Simulation summary

crystal	symmetry	system	method	remark	result	experiment
YZrZn6	P-6m2	-	DFT-HSE06	-	average DOS within approximately ±0.2 eV of the Fermi level 0.379 states/eV per atom	-
Sn3S2Se2Te2	P3m1	-	TM	-	average DOS within approximately ±0.2 eV of the Fermi level 0.236 states/eV per atom	-
In2Ga2As3Sb	R3m	-	DFT-r2SCAN	-	average DOS within approximately ±0.2 eV of the Fermi level 0.026 states/eV per atom	-
Hf4N2AsTe	P-6m2	fixed Hf4C2AsTe cell	r2SCAN+D3(BJ)	-	average DOS within approximately ±0.2 eV of the Fermi level 0.395 states/eV per atom	-
orthorhombic PdSi	-	-	r2SCAN-L	-	average DOS within approximately ±0.2 eV of the Fermi level 0.287 states/eV per atom	-
HfVGa	Imma	-	BLYP	-	average DOS within approximately ±0.2 eV of the Fermi level 0.940 states/eV per atom	-
SnGe	P-6m2	-	optB86b-vdW	-	average DOS within approximately ±0.2 eV of the Fermi level 0.051 states/eV per atom	-
Mg3Pd2Ag3	P-62m	-	OFR2	-	average DOS within approximately ±0.2 eV of the Fermi level 0.338 states/eV per atom	-
Ba2Au2Sn	Immm	under biaxial strain of -1.5% in the (100) plane	AM05	-	average DOS within approximately ±0.2 eV of the Fermi level 0.350 states/eV per atom	-
RhCo2Al4	R-3m	-	r2SCAN+SOC	-	average DOS within approximately ±0.2 eV of the Fermi level 0.602 states/eV per atom	-
PdPtH6	R-3	under biaxial strain of -1.6% in the (10-10) plane	DFT-r2SCAN	-	average DOS within approximately ±0.2 eV of the Fermi level 0.126 states/eV per atom; total energy per atom referenced to zero strain 1.026 meV per atom; average in-plane stress (σ_xx + σ_yy)/2 (tensile > 0) -1.256 GPa	-
WP2	C2/m	+1.5% biaxial strain in the (100) plane	DFT-HSE06	-	average DOS within approximately ±0.2 eV of the Fermi level 0.164 states/eV per atom; total energy per atom referenced to zero strain 8.302 meV per atom; average in-plane stress (σ_xx + σ_yy)/2 (tensile > 0) 6.026 GPa	-
Mn3Si	P63/mmc	-	vdW-DF2	not the ground state	average DOS within approximately ±0.2 eV of the Fermi level 1.276 states/eV per atom; spin polarization P close to the Fermi level 40.21 %; max. atomic spin moment m_s 1.487 Bohr magnetons	Mn3Si (DO3, Fm-3m): ordered moment = 0.19 μB (for Mn, A,C site)
Cs2ZnF5	P4/mmm	under biaxial strain of +2% in the (001) plane	r2SCAN+SOC	doubtful: the average over energy may be far from the value at the Fermi level itself, and can even change the other way	average DOS within approximately ±0.2 eV of the Fermi level 0.877 states/eV per atom	-
CaLaRh2	P4/mmm	-	DFT-HSE06	doubtful	average DOS within approximately ±0.2 eV of the Fermi level 0.372 states/eV per atom; ⟨v_F⟩ 5.764 10⁵ m/s	-
Sc2RhNi	P4/mmm	fixed Sc2RhPd cell	r2SCAN-L	-	average DOS within approximately ±0.2 eV of the Fermi level 0.536 states/eV per atom; ⟨v_F⟩ 4.909 10⁵ m/s	-
Ti4PAsBiSb	P2/m	under biaxial strain of -1.5% in the (001) plane	DFT (LDA)	-	average DOS within approximately ±0.2 eV of the Fermi level 0.680 states/eV per atom	-
Ga2Al3	R-3m	-	DFT-HSE06	-	average DOS within approximately ±0.2 eV of the Fermi level 0.354 states/eV per atom	-
MnCo2Zn4	R-3m	-	r2SCAN+rVV10	-	average DOS within approximately ±0.2 eV of the Fermi level 0.411 states/eV per atom; spin polarization P close to the Fermi level -16.75 %; max. atomic spin moment m_s 3.541 Bohr magnetons	-
GaZn5	P-3m1	fixed GaAl5 cell	DFT-PBEsol	-	average DOS within approximately ±0.2 eV of the Fermi level 0.318 states/eV per atom; direction-averaged Drude plasma frequency 10.78 eV; free-carrier plasma energy in the ab plane 10.73 eV; intraband plasma frequency ω_p (E ∥ c) 10.88 eV; product of resistivity and electron mean free path, averaged over directions 6.603 10⁻¹⁶ Ω m²; product of resistivity and electron mean free path in the ab plane 6.607 10⁻¹⁶ Ω m²	-
La2ScZrP4	P2/m	on the lattice of Y2ScZrP4	OFR2	-	average DOS within approximately ±0.2 eV of the Fermi level 0.232 states/eV per atom	-
Ti4AuC2S	P-6m2	-	DFT (LDA)	-	average DOS within approximately ±0.2 eV of the Fermi level 0.590 states/eV per atom	-
Rh3CuNi4	P4/mmm	-	MS1	-	average DOS within approximately ±0.2 eV of the Fermi level 0.957 states/eV per atom; spin polarization P close to the Fermi level -31.48 %; max. atomic spin moment m_s 0.974 Bohr magnetons	-
TiRuRhGe	F-43m	fixed MnRuRhGe cell	DFT-HSE06	-	average DOS within approximately ±0.2 eV of the Fermi level 0.907 states/eV per atom; ⟨v_F⟩ 2.262 10⁵ m/s	-
α-Co	P63/mmc	[1-100]–[0001] shear strain: +3%	DFT-r2SCAN	-	average DOS within approximately ±0.2 eV of the Fermi level 0.782 states/eV per atom; ⟨v_F⟩ 3.588 10⁵ m/s; spin polarization P close to the Fermi level -68.25 %; max. atomic spin moment m_s 1.825 Bohr magnetons; total energy per atom referenced to zero strain 2.482 meV per atom; stress in shear 2.600 GPa	unstrained Co (P63/mmc): ordered moment = 1.71 μB (powder, for Co)
CaNiSn	P4/nmm	-	r2SCAN+rVV10	-	average DOS within approximately ±0.2 eV of the Fermi level 0.695 states/eV per atom	-
anti-CdI2-type Ti2O	P-3m1	uniaxially strained by -1% along [1-100]	GFN1-xTB (tight binding)	-	average DOS within approximately ±0.2 eV of the Fermi level 2.300 states/eV per atom; ⟨v_F⟩ 0.792 10⁵ m/s; total energy per atom referenced to zero strain 0.681 meV per atom; uniaxial stress σ (positive in tension) -1.851 GPa	-
YCu3As2	P-3m1	-	WC	-	average DOS within approximately ±0.2 eV of the Fermi level 0.090 states/eV per atom	-
ZrIrGe	P-62m	-	DFT-PBEsol	-	average DOS within approximately ±0.2 eV of the Fermi level 0.553 states/eV per atom; shear modulus (VRH average) 101.9 GPa; E_Hill 263.2 GPa; C11 357.4 GPa; C12 150.0 GPa; C13 140.3 GPa	-
Nb4C3	C2/m	-	DFT-HSE06	-	average DOS within approximately ±0.2 eV of the Fermi level 0.311 states/eV per atom	-
Ca2GeSi	Amm2	-	optB88-vdW	-	average DOS within approximately ±0.2 eV of the Fermi level 0.450 states/eV per atom; ⟨v_F⟩ 3.543 10⁵ m/s	-
Zr2VAl3	R-3m	uniaxially strained by -1.2% along [0001]	DFT-PBEsol	-	average DOS within approximately ±0.2 eV of the Fermi level 1.014 states/eV per atom; max. atomic spin moment m_s 0.000 Bohr magnetons; total energy per atom referenced to zero strain 1.643 meV per atom; uniaxial stress σ (positive in tension) -2.501 GPa; spin polarization P close to the Fermi level -2.60 %	-